First-principles data

Measurements on WSSe (P3m1) find an optical gap of 1.84 eV (film, 1 layer, photoluminescence band centre).
Q: What does HSE06@PBE give for WSSe (space group P-6m2) (P-6m2 configuration, 0% heteroatomic pairs)?
A: The calculated VBM–CBM gap is 1.21 eV.